Within r2SCAN+rVV10, K2SnAs2 (Ibam) (remark: without LO-TO splitting) is found to have a highest zone-center phonon frequency of 238 cm⁻¹. LiN$_{2}$ (#194) was studied in r²SCAN, where its coherence length without defects in r2SCAN equals 3383 nm, its London penetration depth without defects in r2SCAN equals 53 nm, its product of λ and the phonons' mean square energy in r2SCAN equals 781 meV², its logarithmic mean energy of the phonons that couple in r2SCAN equals 28.3 meV and its depairing current density without defects equals 1 MA/cm². Within r2SCAN+rVV10, LaGa$_{2}$Al$_{2}$ (#139) is found to have a density of 5.50 g/cm³, an energy above competing phases of -62 meV/atom, a cohesive energy of 4.11 eV/atom and a states at Fermi level of 0.45 per eV per atom. BaHfV$_{2}$O$_{8}$ (#82) was studied in r²SCAN, where its density equals 6.05 g/cm³ and its cohesive energy equals 6.31 eV/atom. Within r2SCAN, from the optical spectrum, B32 lithium aluminide is found to have a plasma energy of the free electrons of 2.61 eV. ZrSi2-type hafnium disilicide was studied in r²SCAN, where its resistivity at 300 K of a square wire 8 nm wide in r2SCAN equals 30.2 μΩ cm. Cs$_{3}$Au$_{3}$Hg (#189) was studied in optB86b-vdW, where its volume equals 42.0 Å³ per atom. Within r2SCAN+rVV10, KF3 (I4/mcm) is found to have a static dielectric constant of 6.5. SrCaBeN$_{2}$ (#123) was studied in an independent-particle absorption spectrum (r2SCAN, shifted to HSE06's gap), where its electronic permittivity by independent particles equals 4.94, its spread of the onset of absorption between polarisations equals 0.25 eV and its calculated height of the onset of absorption above the band gap equals 0.94 eV. Within r2SCAN, for the best-conducting or the mean polarisation, Li$_{2}$Cd$_{2}$In (#127) is found to have an energy of the lowest plasmon for the best-conducting or the mean polarisation of 9.05 eV. Within derived from perturbation theory for the dielectric response (r2SCAN), LiBr(ClO2) (C2/m) is found to have a birefringence within the layers of 0.376. Within HSE06+D3, Zr2Se3S (Pm) is found to have a net magnetic moment of 0.00 μB per atom. NaTiO(AsO$_{4}$) (#9) was studied in r²SCAN, where its net magnetic moment equals 0.00 μB per atom. Within r2SCAN+rVV10, K$_{4}$HgP$_{2}$ (#166) is found to have a density of 2.84 g/cm³, an energy above competing phases of -53 meV/atom and a cohesive energy of 2.13 eV/atom. Within r2SCAN+rVV10, Ra$_{2}$MgCl$_{6}$ (#225) is found to have a net magnetic moment of 0.00 μB per atom. Li$_{2}$PdSi (#216) was studied in PBE, where its density equals 4.70 g/cm³, its energy above competing phases equals -56 meV/atom, its cohesive energy equals 3.42 eV/atom and its states at Fermi level equals 0.35 per eV per atom. Cd(HCO$_{2}$)(OH) (#31) was studied in HSE06, where its calculated band gap equals 4.88 eV. YPdSi$_{3}$ (#107) was studied in r²SCAN, where its volume equals 17.2 Å³ per atom. Within r²SCAN, Cr$_{3}$GeC (#63) (NM calculation) is found to have a calculated band gap of 0.00 eV. Na2O (Fm-3m) (carriers: electrons) was studied in a thermal average over PBEsol's bands (fitted to HSE06's), where its electrons' conductivity mass on HSE06's bands equals 0.390 mₑ. Within HSE06, dolomite-type barium titanium borate (remark: without LO-TO splitting) is found to have a highest zone-center phonon frequency of 1251 cm⁻¹. NaCaBi (#62) was studied in DD-r2SCANH with spin-orbit coupling, where its excess of the least direct gap over the band gap by DD-r2SCANH equals 0.00 eV. Within r²SCAN, CaLa$_{4}$Ni$_{2}$N$_{3}$ (#38) is found to have a density of 6.35 g/cm³, an energy above competing phases of 31 meV/atom, a cohesive energy of 5.11 eV/atom and a states at Fermi level of 0.34 per eV per atom. Within r²SCAN, elpasolite Cs$_{2}$KGaF$_{6}$ is found to have a density of 4.49 g/cm³, an energy above competing phases of -38 meV/atom and a cohesive energy of 4.12 eV/atom. LiCu5P2 (Immm) was studied in r²SCAN, where its phonon-limited resistivity at 300 K along the best direction in r2SCAN equals 11.46 μΩ cm. Within r²SCAN, Zr$_{3}$C$_{2}$ (#167) is found to have a formation energy of -0.72 eV per atom. AcB$_{6}$ (#221) (wavelength: 555, thickness: 10) was studied in PBEsol, where its contrast of the reflectance between polarisations at 555 nm equals 0 points. Within r2SCAN+rVV10, wurtzite lithium fluoride (remark: without LO-TO splitting) is found to have a highest zone-center phonon frequency of 550 cm⁻¹. As measured, LiF (Fm-3m) has a highest zone-centre phonon of 305.2 cm⁻¹. PbCd$_{5}$Ti$_{7}$O$_{20}$ (#1) was studied in LDA, where its calculated least direct gap equals 1.88 eV and its calculated band gap with spin-orbit coupling equals 1.67 eV. Within r²SCAN, YAgSb2 (P4/nmm) is found to have a density of 7.43 g/cm³, an energy above competing phases of -5 meV/atom, a cohesive energy of 3.72 eV/atom and a states at Fermi level of 0.27 per eV per atom. Tl2BiF5 (Fmm2) was studied in HSE06, where its calculated band gap equals 4.41 eV. Chevrel phase CdMo$_{6}$S$_{8}$ was studied in r²SCAN, where its width of the hyperbolic range of photon energy equals 0.00 eV, its chroma C* equals 6, its lightness L* equals 71, its redness a* equals 6, its yellowness b* equals -2 and its least plasma energy over polarisations equals 1.67 eV.